## Nb3MoCo8 [P3m1]
DFT (PBEsol) results
c13: 171.0 GPa
c33: 452.4 GPa
c44: 82.07 GPa
largest on-site spin moment: 0.408 μ_B
ν_H: 0.311

## MnCoGe [P-62m, no. 189]
DFT (PBEsol) results
c13: 158.6 GPa
c33: 224.3 GPa
c44: 92.96 GPa
largest on-site spin moment: 3.117 μ_B
ν_H: 0.337
isotropic aggregate V_P: 5.558 km/s
observed: MnCoGe (hexagonal Ni2In-type, P63/mmc): ordered moment 2.4 μB (for Mn, NMR)

## LaH2Cl [R-3m, no. 166]
rVV10 results
c13: 12.42 GPa
c33: 40.45 GPa
c44: 11.34 GPa
ν_H: 0.249

## K2MgSnTe4 [I-42m, no. 121]
SOGGA results
c13: 9.48 GPa
c33: 52.07 GPa
c44: 11.21 GPa
ν_H: 0.243
isotropic aggregate V_P: 2.780 km/s
polycrystalline transverse sound velocity: 1.619 km/s